According to EAM (force field), FePtPdNi (Pmmm) (+1% uniaxial strain along [001]) has a cell volume per atom of 12.9 A^3/atom.
According to LDA, SnGeSi6 (Cm) (Cm order with 50% unlike pairs) has a cell volume per atom of 21.3 A^3/atom.
As measured, unstrained InN (P63mc) has a volume of 15.39 Å³/atom (diffraction). According to PBEsol, rock-salt InN (Fm-3m) (-0.75% biaxial strain in the (001) plane) has a cell volume per atom of 12.5 A^3/atom.
At the PBEsol level, KBaTiNbO6 (#216) shows a cell volume per atom of 12.6 A^3/atom.